Computed values

With r2SCAN+D3(BJ), we obtain for ZrSSe (space group P3m1, trigonal) a mean atomic volume of 24 Å^3/atom.

With optB88-vdW, we obtain for γ-CuTi (+3% biaxial strain in (110), no Poisson relaxation) an average DOS within approximately ±0.2 eV of the Fermi level of 0.655 states/eV per atom, a mean Fermi velocity ⟨v_F⟩ of 3.667 10⁵ m/s, an E(ε) − E(0) of 22.39 meV atom⁻¹ and a half-trace of the in-plane stress tensor (compression negative) of 8.038 GPa.

Experimentally, LiMnO2 (Pmmn) has a volume of 9.23 Å³/atom (diffraction). Calculations on monoclinic lithium manganese(III) oxide (space group C2/m, monoclinic) with MS-PBEl (remark: not the ground state) yield a mean atomic volume of 9 Å^3/atom.

Calculations on the ruthenium iridium oxide RuIrO4 (space group Cmmm, orthorhombic) with r2SCAN yield an a of 6.335 Å, a lattice constant b of 6.341 Å, a lattice constant c of 3.137 Å, a ρ of 9.417 g/cm3, an average nearest-neighbor distance ⟨d_NN⟩ of 1.948 Å and an average nearest-neighbor distance around Ru (CN = 6) of 1.971 Å.

Calculations on Ag4Cu intermetallic (space group Immm, orthorhombic) with HSE06 yield an average DOS within approximately ±0.2 eV of the Fermi level of 0.222 states/eV per atom.

Calculations on Sn8S3SeTe4 (space group R-3m, rhombohedral) (in the Pb8S3SeTe4 lattice) with r2SCANh yield a theoretical smallest valence-to-conduction band gap at the same k-point of 0.411 eV.

Calculations on SrCa2Zn intermetallic (space group P4/mmm, tetragonal) with PET-OMat-S (machine-learned potential) yield a ΔE_f of -0.1 eV per atom.

With r2SCAN, we obtain for HgGaAlTeS2Se (space group P1) a ρ of 5.148 g/cm3, an average nearest-neighbor distance ⟨d_NN⟩ of 2.388 Å, an a of 5.761 Å, a lattice constant b of 5.949 Å, a lattice constant c of 6.605 Å and an average nearest-neighbor distance around S (CN = 3) of 2.404 Å.

Calculations on Sr2SnS3 (space group C2/c) with PBEsol yield a B_0 of 51 GPa.

Calculations on NaGeO6I (space group P312, trigonal) with PBEsol (remark: without LO-TO splitting) yield a maximum zone-center phonon frequency (no LO-TO splitting) of 692 cm-1.

With r2SCAN+D3(BJ)-ATM, we obtain for Sc2ZnIn (space group P4/mmm) a mean atomic volume of 20 Å^3/atom.

With r2SCAN+rVV10, we obtain for Ta3Co4Rh intermetallic (space group Cmmm, orthorhombic) an average DOS within approximately ±0.4 eV of the Fermi level of 0.906 states/eV per atom.

With r2SCAN, we obtain for ZnMg5S2Te4 (space group P3m1, trigonal) ((0001) plane strained biaxially by -1.2%) an E(ε) − E(0) of 2.223 meV atom⁻¹ and a half-trace of the in-plane stress tensor (compression negative) of -1.039 GPa.

Calculations on MgPb3S4 (space group P3m1) with LDA yield an orientationally averaged effective hole mass (harmonic average) of 0.711 mₑ.

Calculations on TlNa2KBrCl3 (space group Pm, monoclinic) ((001) plane strained biaxially by +1.5%) with HSE06 yield a mean atomic volume of 29 Å^3/atom.

With r2SCAN, we obtain for Ti2NiAu (space group P4mm) (+1.2% biaxial strain in the (100) plane) an average DOS within approximately ±0.2 eV of the Fermi level of 0.698 states/eV per atom, a mean Fermi velocity ⟨v_F⟩ of 3.071 10⁵ m/s, an E(ε) − E(0) of 2.489 meV atom⁻¹ and a half-trace of the in-plane stress tensor (compression negative) of 2.157 GPa.

With r2SCAN, we obtain for the platinum lead fluoride PtPbF6 (space group R-3, rhombohedral) an average electron effective mass of 1.21 mₑ.

With LDA, we obtain for the scandium lithium oxide ScLiO2 (space group R-3m, rhombohedral) a mean atomic volume of 12 Å^3/atom.

Calculations on Ni2In intermetallic (space group Fd-3m, cubic) with PET-OMat-S (machine-learned potential) yield a polycrystalline longitudinal elastic wave velocity v_l of 4.461 km/s, a v_t (polycrystal) of 2.010 km/s and an elastic Debye temperature θ_D of 280.1 K.

With PBEsol, we obtain for CdMg3Se2Te2 (space group R3m, rhombohedral) an elastic Debye temperature θ_D of 193.7 K.

With PBEsol, we obtain for Cd2Mn2SSe3 (space group R3m, rhombohedral) (remark: not the ground state) an average DOS within approximately ±0.2 eV of the Fermi level of 0.370 states/eV per atom, a spin polarisation in the vicinity of the Fermi level of 25.52 % and a maximum spin magnetic moment on a single atom of 4.265 μ_B.

Experimentally, RuSn2 (I4/mcm) has a volume of 19.37 Å³/atom (diffraction). Calculations on RuSn2 intermetallic (space group I4/mcm, tetragonal) with MACE-MPA-0 (machine-learned potential) yield a mean atomic volume of 20 Å^3/atom.

With rMS-RPBEl, we obtain for ZnAg2SiSTe3 (space group Cm, monoclinic) an orientationally averaged effective hole mass (harmonic average) of 0.502 mₑ.

When TiNiGe (Pnma) is measured, a = 6.244, b = 3.747, c = 7.147 Å (powder, experimental cell quoted from ICSD 53862, on the paper's own axes). When unstrained TiNiGe (NiTiSi type, Pnma) is measured, the density is 7.11 g/cm³ (293 K, X-ray density, X-ray diffraction). With r2SCAN, we obtain for TiNiGe (space group Pnma) (-1% uniaxial strain along [010]) an a of 6.249 Å, a lattice constant b of 3.687 Å, a lattice constant c of 7.115 Å, a ρ of 7.261 g/cm3, an average nearest-neighbor distance ⟨d_NN⟩ of 2.430 Å and a smallest first-neighbour distance of germanium of 2.347 Å.